First-principles data

orthorhombic Ti$_{3}$WSi$_{4}$ [Pmm2, #25], -0.5% equibiaxial strain in (010) | GGA-PBEsol | density of states N(E) averaged over approximately E$_{F}$ ± 0.2 eV 0.476 states/eV per atom | E$_{strain}$ 0.539 meV/atom | mean biaxial stress (tension positive) -1.257 GPa
cubic FeNi [Pm$\bar{3}$m, #221], P = 7.5 GPa | GGA-PBE | density of states N(E) averaged over approximately E$_{F}$ ± 0.2 eV 1.525 states/eV per atom | DOS spin polarization near E$_{F}$ -81.20 % | maximum local spin moment 2.725 Bohr magnetons [experimental value: FeNi (alloy, Fm-3m) at ambient pressure: ordered moment = 2.6 μB (for Fe, neutron diffuse scattering)]
trigonal Cd$_{2}$YGe$_{2}$ [P$\bar{3}$m1, #164], at the lattice parameters of YAl$_{2}$Ge$_{2}$ | DFT-LDA | density of states N(E) averaged over approximately E$_{F}$ ± 0.2 eV 0.312 states/eV per atom
BaHfGeCl [R3m] | GGA-PBEsol | density of states N(E) averaged over approximately E$_{F}$ ± 0.2 eV 0.572 states/eV per atom | mean Fermi velocity ⟨v$_{F}$⟩ 3.877 10⁵ m/s
orthorhombic NbCrTiN$_{3}$ [Imm2, #44], P = 16 GPa | GGA-PBE | density of states N(E) averaged over approximately E$_{F}$ ± 0.2 eV 0.465 states/eV per atom | DOS spin polarization near E$_{F}$ 10.40 % | maximum local spin moment 2.364 Bohr magnetons
hexagonal Cd$_{2}$AsI [P$\bar{6}$m2, #187], P = 2 GPa | LAK | density of states N(E) averaged over approximately E$_{F}$ ± 0.2 eV 0.170 states/eV per atom | mean Fermi velocity ⟨v$_{F}$⟩ 4.705 10⁵ m/s
HfNbTi2Si4 [Pmmm], +0.8% biaxial strain in the (100) plane | GGA-PBEsol | density of states N(E) averaged over approximately E$_{F}$ ± 0.2 eV 0.573 states/eV per atom | E$_{strain}$ 1.162 meV/atom | mean biaxial stress (tension positive) 1.659 GPa
orthorhombic InAl$_{3}$La$_{2}$ [Pmm2, #25], -1% equibiaxial strain in (001) | GGA-PBE | density of states N(E) averaged over approximately E$_{F}$ ± 0.2 eV 0.511 states/eV per atom
hexagonal CuCaP [P6$_{3}$/mmc, #194], ε_[0001] = +1.5%, uniaxial | DFT-LDA | density of states N(E) averaged over approximately E$_{F}$ ± 0.2 eV 0.175 states/eV per atom
B20 manganese silicide, ε_[110] = +1.2%, uniaxial | GGA-PBEsol | density of states N(E) averaged over approximately E$_{F}$ ± 0.2 eV 0.673 states/eV per atom | DOS spin polarization near E$_{F}$ -40.24 % | maximum local spin moment 0.989 Bohr magnetons | E$_{strain}$ 1.758 meV/atom | stress along the uniaxial loading direction (positive for tension) 4.382 GPa [experimental value: unstrained MnSi (B20, P213): ordered moment = 0.4 μB (for Mn, approximate, helical ordered state)]
cubic perovskite CaFeO3 [Pm-3m] | GGA-PBEsol | density of states N(E) averaged over approximately E$_{F}$ ± 0.2 eV 0.225 states/eV per atom | DOS spin polarization near E$_{F}$ -33.71 % | maximum local spin moment 2.746 Bohr magnetons [experimental value: CaFeO3 (Pnma): ordered moment = 3.5 μB (for Fe, the larger of two Fe moments, in a spiral model, at 15 K, by neutron diffraction, on a powder)]
monoclinic Co$_{3}$Fe$_{5}$ [C2/m, #12], (001) biaxial strain, ε$_{∥}$ = +2.4%, ε$_{⊥}$ = 0 | GGA-PBEsol | density of states N(E) averaged over approximately E$_{F}$ ± 0.2 eV 0.689 states/eV per atom | DOS spin polarization near E$_{F}$ -48.57 % | maximum local spin moment 2.587 Bohr magnetons | mean biaxial stress (tension positive) 11.01 GPa